Computed values

At the r2SCAN level, HgCdS2 [I-42d] shows an ε∞ (r2SCAN) of 7.34.
According to HSE06, B2As [C2/m] has a calculated band gap of 2.35 eV.
According to r²SCANh, VOCl2 [Imm2] has a r2SCANh band gap of 2.81 eV and a difference between the direct and fundamental band gaps (r2SCANh) of 0.17 eV.
According to r²SCAN+rVV10, orthorhombic Ba₂ScAlTe₄Se [Cmc2₁] has a mean atomic volume of 33.6 Å^3/atom.
According to r²SCAN+rVV10, triclinic TlPbSbO₃ [P-1] has a mean atomic volume of 19.6 Å^3/atom.
At the r²SCAN+D3 level, orthorhombic Ti₂N₂BrCl [Pmmn] shows a crystallographic density Dx of 3.81 g/cc and an energy above the convex hull of competing phases of 3 meV/atom.
According to HSE06, monoclinic lithium chloride monoammoniate (Li(NH₃)Cl) [P2₁] has a calculated minimum direct band gap of 6.51 eV.
According to r2SCAN, KFe2F6 [Cmmm] has a min(E_non-FM) − EFM of -90 meV per magnetic atom.
At the r2SCAN level, CaTa4C5 [R-3m] shows a net magnetization of 0.00 μB/atom.
At the r2SCAN level, L12 TaIr₃ shows a mean atomic volume of 14.8 Å^3/atom. Experimentally, it has a volume of 14.70 Å³/atom (diffraction).
According to r2SCAN, cubic Os₂TaGa [Fm-3m] has a ΔEf of -0.39 eV/atom.
At the r²SCAN+rVV10 level, tetragonal Cs₂Ag₂Cl₅ [P4/mmm] shows a crystallographic density Dx of 4.11 g/cc, an energy above the convex hull of competing phases of 7 meV/atom, a cohesive energy (E_coh) of 3.06 eV/atom and an electronic density of states at the Fermi level N(EF) of 0.23 per eV per atom.